First-principles data

Within PBE, α-FeO4S (space group Cmcm, no. 63) (spins alternating (010) planes) is found to have a volume per atom of 12.1 Å³/atom. Measurements on FeO4S (Pnma) find a volume of 11.81 Å³/atom (293 K, diffraction).

Within PBE, Ni4PdPt (space group R-3m, no. 166) is found to have a volume per atom of 13.5 Å³/atom.

Within LDA, ZrGe2SiO8 (space group Imm2) is found to have a density ρ of 5.664 g/cc, a nearest-neighbor distance averaged over all atoms of 1.842 angstrom, a lattice parameter a of 6.179 angstrom, a b-axis length of 6.353 angstrom and a c of 11.73 angstrom.

infinite-layer SrFeO2 (space group P4/mmm) (no spin) was studied in SCAN, where its electronic DOS in a window of about ±0.4 eV centered on the Fermi energy equals 0.964 states/eV per atom.